Computed values

C1 Hf1 Mo1 N1 (No. 156), -2% biaxial strain in the (0001) plane
functional: DFT-PBEsol
strain normal to the (0001) plane: 0.687 %

Al4 S1 Se1 Te2 (No. 6)
functional: DFT-PBE
volume: 29.1 Å³ per atom

GaVSe4 (gallium vanadium selenide) (No. 65)
functional: DFT-PBEsol
volume: 21.5 Å³ per atom

SnGe3Se4 (Pm)
functional: rev-vdW-DF2
volume: 24.5 Å³ per atom

ordered Ge0.625Si0.375 (No. 8), -1% uniaxial strain along [010]
functional: DFT-PBE
longest distance from Si to its first shell of neighbours: 2.457 Å

orthorhombic MgSiN2 (Pna21), -1% biaxial strain in the (010) plane
functional: DFT-PBEsol
static permittivity: 8.8
measured: unstrained MgSiN2 (Pna21): static permittivity 10 (powder)

wurtzite MgTe, at 6 GPa
functional: PET-MAD-S 1.6 (machine-learned potential)
volume: 29.6 Å³ per atom
measured: MgTe (P63mc) at ambient pressure: volume 32.42 Å³/atom (diffraction)

B2 HfOs, +2% biaxial strain in the (111) plane
functional: MACE-MPA-0 (machine-learned potential)
energy relative to the unstrained cell: 17.61 meV/atom
mean in-plane stress, positive in tension: 8.011 GPa